Computed values

## t-zirconium dioxide (100) surface, 10.8 Å thick layer
GGA-PBEsol results
remark: doubtful: the cells may differ in a second way, such as a distortion that only some of them made, so their differences needn't come from the stated change
calculated band gap: 3.5 eV
experiment: bulk ZrO2 (tetragonal, P42/nmc): band gap 5.8 eV

## LaTaO4 [C2/m], (110) surface, 7.7 Å film
revPBE results
ionization energy: 6.0 eV

## β-gallium(III) nitride (110) surface, 7.9 Å thick layer
MS2 results
electron affinity: 4.2 eV
experiment: GaN (wurtzite, P63mc): electron affinity 4.1 eV (298 K)

## Sn₂SiGe₃N₈ [Pm]
r²SCAN results
static dielectric constant: 11

## ZrHfSeS₃O₂, O-site As (AsO) (next to 1 S) in a sheet, -2% in-plane biaxial strain, 25% As doping
HSE results
remark: doubtful
work function: 5.3 eV

## ZrTa₂N₃ (101̄0) surface [P6̄2m], 18.3 Å thick layer
r²SCAN results
density of states within about 0.2 eV of the Fermi level: 0.330 states/eV per atom

## manganese bismuth [P6₃/mmc]
GGA-PBEsol results
density of states within about 0.2 eV of the Fermi level: 0.510 states/eV per atom
spin polarisation near the Fermi level: 2.27 %
largest spin moment on one atom: 3.397 μB
experiment: ordered moment 3.5 μB (single crystal, for Mn, 300 K, single-crystal neutron diffraction)

## wurtzite boron nitride (112̄0) surface, 7.7 Å thick layer
GGA-PBE results
mean distance to the nearest neighbour: 1.499 Å
distance between the film's outermost nuclei: 6.292 Å
shortest distance between two atoms: 1.417 Å

## TaTiSi₂ [R3̄m], neutral H interstitial (Hᵢ), 28-site supercell
GGA-PBE results
density of states within about 0.4 eV of the Fermi level: 0.566 states/eV per atom

## Zn3O2S [Imm2]
GGA-PBE results
formation energy: -1.2 eV per atom

## NbMnP [Pnma], (010) surface, 5.4 Å film
r²SCAN results
magnetic moment: 1.0 μB per atom

## Hf2CoAuSn2 [R3m], (11-20) surface, 4.4 Å film
GGA-PBEsol results
electron affinity: 4.0 eV

## 3R-WS2 [R3m], sheet, 3 layers
PBE+D3(BJ) results
cleavage energy: 0.6 J/m²

## VWTa₂P₄ [P3m1]
WC results
density of states within about 0.4 eV of the Fermi level: 0.316 states/eV per atom

## LiNaI₆O₁₆ [P4̄], neutral missing O atom (VO) (site 2 of 4), 24-atom supercell, referenced to the pure elements
GGA-PBE results
formation energy: 1.5 eV

## CoFe₃B₂ (110) surface [Fmm2], 5.4 Å thick layer
r²SCAN results
magnetic moment: 1.5 μB per atom